Simulation summary

Task: estimate the HSE06+D3(BJ) result for C3H20Cl2N2O5Pt (space group P-1) (at 0.5 GPa).
Answer: calculated bandgap energy 3.8 eV

Q: What does DFT (LDA) give for L12 TiCo₃ (space group Pm3̄m) (remark: doubtful)?
A: The volume per atom is 11 Å3/atom.
Experimentally, it has a volume of 11.80 Å³/atom (diffraction).

Task: estimate the PET-MAD-S 1.6 (machine-learned potential) result for hexagonal ScZrN (space group P6̄m2).
Answer: E_form -1.4 eV per atom

Q: What does MACE-MPA-0 (machine-learned potential) give for trigonal Zn₂InSb₂ (space group P3̄m1)?
A: The lowest Γ-point phonon frequency excluding acoustic modes (imaginary reported as negative) is 37.31 cm⁻¹.

Task: estimate the hybrid DFT (HSE06) result for tetragonal Ca₂CdZnSe₄ (space group I4̄2m) (remark: doubtful: it includes the strain energy of another functional's geometry).
Answer: E_form -1.3 eV per atom

Q: What does DFT (PBEsol) give for rhombohedral FeNi (space group R3̄m)?
A: The density of electronic states g(E) within roughly 0.2 eV on either side of the Fermi level is 0.896 states/eV per atom, the average Fermi velocity is 3.502 10⁵ m/s, the electron spin polarization in an energy window around EF is -48.86 %, the maximum local spin moment is 2.441 Bohr magnetons and the energy relative to the CsCl-type phase is -94.95 meV/atom.
As measured, FeNi (alloy, Fm-3m) has an ordered moment of 2.6 μB (for Fe, neutron diffuse scattering).

Q: What does SOGGA11-X give for orthorhombic Na₃PSe₄ (sodium tetraselenophosphate) (space group Pmn2₁) (on the lattice of Ag3PSe4)?
A: The calculated bandgap energy is 4.0 eV.

Task: estimate the HSE06+D3(BJ) result for monoclinic C₄H₃Cl₂NS (space group P2₁/c).
Answer: me* 1.83 m_0

Task: estimate the DFT (r2SCAN) result for tetragonal NbFe₂Al (space group P4/mmm).
Answer: theoretical density 7.487 g/cm3, average nearest-neighbor distance 2.553 angstrom, length of lattice vector a 2.977 angstrom, c 5.797 angstrom and average of the 8 shortest interatomic distances from the Nb site 2.561 angstrom

Task: estimate the AM05 result for monoclinic Sc₂GeO₅ (space group C2/c) (-2% uniaxial strain along [010]).
Answer: calculated bandgap energy 4.4 eV

Q: What does r²SCAN+D3(BJ) give for tetragonal CBr₄ (carbon tetrabromide) (space group I4̄2m) (at 1 GPa)?
A: The me* is 1.07 m_0.

Task: estimate the DFT (r2SCAN) result for LuInS3 (space group Cmc21).
Answer: me* 0.42 m_0

Q: What does hybrid DFT (HSE06) give for orthorhombic LuFeGe₂ (space group Cmcm) (on the lattice of YFeGe2)?
A: The density of electronic states g(E) within roughly 0.2 eV on either side of the Fermi level is 0.553 states/eV per atom.

Task: estimate the DFT (r2SCAN) result for 2H-strontium nickelate.
Answer: me* 1.37 m_0

Q: What does DFT (r2SCAN) give for monoclinic K₂Ti₄O₉ (potassium tetratitanate) (space group C2/m) (at 8 GPa)?
A: The calculated bandgap energy is 3.6 eV.
Measurements on K2Ti4O9 (C2/m) at ambient pressure find a band gap of 3.54 eV (optical absorption edge).

Q: What does hybrid DFT (HSE06) give for tetragonal AuAlSiSe₄ (space group I4̄)?
A: The calculated Eg^dir is 2.563 eV, the harmonic average of the effective mass of holes over crystal directions is 0.935 m_0, the G_VRH is 23.27 GPa, the E_VRH is 58.45 GPa, the elastic modulus C11 is 59.20 GPa and the elastic modulus C12 is 25.99 GPa.

Task: estimate the DFT (PBEsol) result for hexagonal K₂AgAuS₂ (space group P6̄m2) (P-6m2 order with 0% unlike pairs).
Answer: volume per atom 24 Å3/atom

Q: What does r²SCAN+D3(BJ) give for Ge4SSe6Te (space group P3m1)?
A: The volume per atom is 23 Å3/atom.

Q: What does DFT (r2SCAN) give for monoclinic Ga₄STe₅ (space group C2/m) (remark: doubtful: this method may have relaxed the cell to another structure than the given one)?
A: The density of electronic states g(E) within roughly 0.2 eV on either side of the Fermi level is 0.397 states/eV per atom.

Task: estimate the HISS result for rhombohedral AmBi (space group R3̄m).
Answer: density of electronic states g(E) within roughly 0.4 eV on either side of the Fermi level 0.722 states/eV per atom and maximum local spin moment 6.586 Bohr magnetons

Task: estimate the SCAN+rVV10 result for Au3InSn2 (space group P4mm) (on the lattice of Co3InSn2).
Answer: density of electronic states g(E) within roughly 0.2 eV on either side of the Fermi level 0.278 states/eV per atom

Task: estimate the DFT (r2SCAN) result for rhombohedral KMoBr₆ (space group R3̄m).
Answer: theoretical density 3.913 g/cm3, average nearest-neighbor distance 2.641 angstrom, length of lattice vector a 10.07 angstrom, c 8.913 angstrom and average of the 12 shortest interatomic distances from the K site 3.705 angstrom

Task: estimate the rev-vdW-DF2 result for rhombohedral SiCl₃ (space group R3̄) (remark: doubtful).
Answer: me* 1.48 m_0

Task: estimate the hybrid DFT (HSE06) result for tetragonal HfAuMn (space group I4mm) (on the lattice of HfPdMn).
Answer: calculated bandgap energy 0.0 eV

Task: estimate the PBEsol+D3 result for BaCaZnP2 (space group Cmc21).
Answer: calculated bandgap energy 0.6 eV

Q: What does DFT (r2SCAN) give for In8B2AsPSb8 (space group C222)?
A: The density of electronic states g(E) within roughly 0.4 eV on either side of the Fermi level is 0.098 states/eV per atom.

Q: What does DFT (PBEsol) give for tetragonal VCo₄Ga₃ (space group I4/mmm)?
A: The theoretical density is 8.965 g/cm3, the average nearest-neighbor distance is 2.451 angstrom, the length of lattice vector a is 4.018 angstrom, the c is 11.38 angstrom and the average of the 8 shortest interatomic distances from the V site is 2.448 angstrom.

Q: What does BEEF-vdW give for monoclinic VSeS (space group Pm)?
A: The magnetic moment is 0.3 μ_B/atom.

Q: What does MACE-MPA-0 (machine-learned potential) give for Hf2FePtSb2 (space group I-42d) (-2.4% biaxial strain in the (001) plane)?
A: The total energy per atom referenced to zero strain is 15.96 meV/atom and the ⟨σ∥⟩ (tension positive) is -5.464 GPa.

Q: What does HSE12s give for A15 Mo₃Pt (at 20 GPa)?
A: The calculated bandgap energy is 0.0 eV.
As measured, Mo3Pt (A15, Pm-3n) at ambient pressure has a band gap of 0 eV (a metal, no gap).

Q: What does AM05 give for tetragonal Pb₂ZnSe₂Te (space group I4̄m2)?
A: The E_form is -0.3 eV per atom.

Q: What does HSE06+D3(BJ) give for C4H10S (space group P1)?
A: The volume per atom is 9 Å3/atom.